| Formula | Symmetry | System | Method | Remark | Result | observed |
|---|---|---|---|---|---|---|
| Ba3SrCr4(PO4)8 | C2/m | - | r2SCAN+U | - | shear modulus 47 GPa; Young's modulus 116 GPa | - |
| ThPb3 | Pm-3m | - | r²SCAN | - | formation energy -0.32 eV/atom | - |
| Sc7NbV8O32 | C2 | - | r²SCAN | - | largest atomic moment 0.70 μB; magnetisation 0.00 T; lead of parallel spins over the best other order -5 meV per magnetic atom | - |
| Mg2Ag6Ga | P-62m | - | r2SCAN+rVV10 | - | density 8.33 g/cm³; energy above competing phases 34 meV/atom; cohesive energy 2.93 eV/atom; states at Fermi level 0.23 per eV per atom | - |
| Na2Cd(SO4)2 (sodium cadmium sulfate) | C2/c | - | r2SCAN+rVV10 | - | density-of-states mass of the electrons 0.56 mₑ; density-of-states mass of the holes 5.37 mₑ; electrons' least distance to the next band, among the states near their edge 1.34 eV; electron mass in the lightest direction 0.47 mₑ; electron mass in the heaviest direction 0.64 mₑ; distance from the electrons' edge to the other spin's 0.00 eV | - |
| Y2Ir2Al | Immm | (011) facet | LDA | - | surface energy 1.73 J/m2 | - |
| NaPr3Te4 | Pm-3m | - | r2SCAN+rVV10 | - | volume 32.5 Å³/atom | - |
| HfTiIr | Imma | (103) facet | r²SCAN | - | work function 3.87 eV | - |
| NbSeCl3 | P2/c | - | r2SCAN+rVV10 | - | volume 24.8 Å³/atom | volume = 25.03 Å³/atom (293 K, diffraction) |
| BaLa2O2 | P-3m1 | - | r²SCAN | - | density 6.16 g/cm³; energy above competing phases 239 meV/atom; cohesive energy 5.33 eV/atom; states at Fermi level 0.39 per eV per atom | - |
| Ni2Ga3Ge | R3m | (11-20) facet, non-spin-polarized | r²SCAN | - | surface energy 1.27 J/m2 | - |
| Sr7MnSn8F48 | Fm-3m | - | r2SCAN0 | - | volume 20.2 Å³/atom | - |
| BaIrIn2 | Cmcm | - | r²SCAN | - | volume 26.3 Å³/atom | volume = 25.71 Å³/atom (diffraction) |
| Bi12CoO20 sillenite | - | - | r²SCAN | - | bulk modulus 62 GPa | - |
| CaSc2Se4 | P2/m | (111) facet | r²SCAN | - | ionization energy 5.48 eV | - |
| BiSb3Te6 | R-3m | Ag interstitial | a hydrogen-like model (on r2SCAN+rVV10's band mass) | a hydrogen-like estimate | defect's donor level, below the conduction-band bottom 0.00 eV; defect's deepest level, from the nearer band edge 0.00 eV | - |
| Cd4ZnTe5 | I-4 | - | DD-r2SCANH with spin-orbit coupling | - | excess of the least direct gap over the band gap by DD-r2SCANH 0.00 eV | - |
| VFeAs2 | Pbcn | - | r²SCAN | - | bulk modulus 96 GPa | - |
| K2Nb3Se6 | Amm2 | - | r2SCAN+rVV10 | - | density 5.19 g/cm³; energy above competing phases -2 meV/atom; cohesive energy 4.70 eV/atom; states at Fermi level 0.41 per eV per atom | - |
| Ba4PtTi3O12 | P3m1 | - | r²SCAN | - | formation energy -2.99 eV/atom | - |
| CoAl2O4 | Fd-3m | - | HSE06, on the structure from r2SCAN+U | - | electronic permittivity 3.30 | - |
| 6-manganese tetraphosphide | P-1 | (001) facet, non-spin-polarized | r²SCAN | - | surface energy 1.01 J/m2 | - |
| YScAl | P63/mmc | (10-13) surface | r²SCAN | - | surface energy 1.27 J/m2 | - |
| Ca3Zn3Ga2 | Cmcm | (010) facet | r²SCAN | - | work function 2.65 eV | - |